First-principles data

rhombohedral Al4C3 in R-3m was studied in PET-OMAD-S (machine-learned potential), where its volume per atom equals 11.5 A^3/atom. Measurements on it find a volume of 11.42 Å³/atom (diffraction).

Within r²SCAN, orthorhombic RbNaAuBi in #40 is found to have a lowest optical phonon frequency at Γ (imaginary shown as negative) of 27.62 1/cm.

orthorhombic Y₂Rh₄AlGa₃ in #38 was studied in r²SCAN, where its lattice constant a equals 5.967 Å, its b equals 5.974 Å, its c lattice constant equals 9.905 Å, its mass per unit volume equals 7.764 g/cc and its average nearest-neighbour interatomic distance equals 2.575 Å.

Within r²SCAN, monoclinic Ag₂CdGeS₂Se₂ in #5 is found to have a hole effective mass (harmonic mean over directions) of 0.292 m_e and a maximum phonon frequency at Γ (simulation cell) of 360.3 1/cm.

orthorhombic NbCuNi₆ in #65 was studied in r²SCAN, where its DOS within ~0.4 eV of E_F equals 1.177 states/eV per atom, its maximum phonon frequency at Γ (simulation cell) equals 275.3 1/cm and its energy of mixing ΔE_mix (reference states: NbNi₃ and CuNi₃, both in space group I4/mmm) equals 68.54 meV per atom.

Within BEEF-vdW, AgMgAsS4 in I-4 is found to have a calculated band gap of 1.50 eV.

rhombohedral GaN in #160 was studied in GGA-PBEsol, where its lowest optical phonon frequency at Γ (imaginary shown as negative) equals 87.02 1/cm, its directionally averaged lattice thermal conductivity κ_L at 300 K equals 157.5 W/m·K, its phonon thermal conductivity perpendicular to the c-axis at 300 K equals 170.5 W/m·K and its isotopically pure lattice thermal conductivity κ_pure at 300 K, averaged over x, y and z equals 209.6 W/m·K. Experiment gives GaN (P63mc) a thermal conductivity of 2 W/(cm K) (single crystal, 1e+18 carriers per cm³, in the basal plane, 298 K, n-type, laser flash). Experiment gives GaN (phase not stated) a thermal conductivity of 2.1 W/(cm K) (298 K, high-quality single crystal).

Within OFR2, orthorhombic BaCu₂GeSe₄ in #23 is found to have a heat of formation of -0.73 eV per atom.

Within DFT-LDA, orthorhombic KSc₂F₇ in #65 is found to have a heat of formation of -4.01 eV per atom.

Mg2LuAg in F-43m was studied in rev-vdW-DF2, where its DOS within ~0.2 eV of E_F equals 0.596 states/eV per atom and its mean Fermi speed equals 5.295 10⁵ m/s.

BiSI in C2/m was studied in DSH, where its calculated smallest direct gap equals 2.486 eV. Experimentally, BiSI (Pnma) has a smallest direct gap of 1.63 eV (room-temperature photoluminescence peak).

Within DFT-LDA, trigonal Nb₄Ti₃Mo₂ in #164 (on the lattice of Nb4W3Mo2) is found to have a calculated band gap of 0.00 eV.

CaGaP in P4/nmm was studied in SevenNet-l3i5 (machine-learned potential), where its arithmetic mean of the Voigt and Reuss shear moduli equals 22.41 GPa, its Hill Young's modulus E_H equals 56.62 GPa, its C11 equals 72.14 GPa, its C12 equals 39.68 GPa, its C13 equals 8.11 GPa and its C33 equals 102.6 GPa.

tetragonal TiGeSi in #123 was studied in LAK, where its heat of formation equals -0.13 eV per atom.

Within GGA-PBEsol, WTaGe2Si2 in Amm2 is found to have a DOS within ~0.2 eV of E_F of 0.256 states/eV per atom, an arithmetic mean of the Voigt and Reuss shear moduli of 157.5 GPa, a Hill Young's modulus E_H of 371.8 GPa, a free-carrier plasma energy averaged over all directions of 4.369 eV, an orientationally averaged ρλ figure of merit of 17.22 10⁻¹⁶ Ω m² and a ν_H of 0.181.

Within DFT-LDA, monoclinic Cd₂Pb₂SeS₃ in #5 (remark: without LO-TO splitting) is found to have a highest phonon wavenumber at q = 0 (without LO–TO splitting) of 244 1/cm.